compound, symmetry, functional, remark, highest zone-center phonon [cm⁻¹], experimental value
V4SnO12, "C2, No. 5", r2SCAN, without LO-TO splitting, 1063, -
Sr2Cu2TeO6Br2, P21/c, r2SCAN, without LO-TO splitting, 701, -
Cu2La2O5, "P42/m, No. 84", r2SCAN, without LO-TO splitting, 570, -
PtCoCa2O6, "P-1, No. 2", r2SCAN+U, has imaginary modes; without LO-TO splitting, 692, -
2H-germanium, -, r2SCAN, without LO-TO splitting, 295, "highest zone-centre phonon 299 cm⁻¹ (4-layer polytype, powder, Raman)"
Ga2Mn3O8, "C2/m, No. 12", r2SCAN+U, without LO-TO splitting, 766, -
V3K5F14, "Cccm, No. 66", r2SCAN+U, without LO-TO splitting, 609, -
MnSr3Sb2O9, "P-3m1, No. 164", r2SCAN+U, has imaginary modes; without LO-TO splitting, 752, -
La2Se2S, "Cmc21, No. 36", r2SCAN+rVV10, without LO-TO splitting, 288, -
SnHgAg2Te2Se2, "Fmm2, No. 42", r2SCAN+rVV10, has imaginary modes; without LO-TO splitting, 209, -
ScAgCaSe3, "P21/m, No. 11", r2SCAN, without LO-TO splitting, 260, -
Ca3BO3P, "P63/mmc, No. 194", r2SCAN, without LO-TO splitting, 1307, -
TaMn2O5, "Cmcm, No. 63", r2SCAN+U, has imaginary modes; without LO-TO splitting, 821, -
Co8Mn3Si5, "Pm-3m, No. 221", r2SCAN, without LO-TO splitting, 406, -
elpasolite-type N2H8NaFeF6, -, r2SCAN+U, has imaginary modes; without LO-TO splitting, 3495, -
B20 AlPt, "P213, No. 198", r2SCAN, without LO-TO splitting, 340, -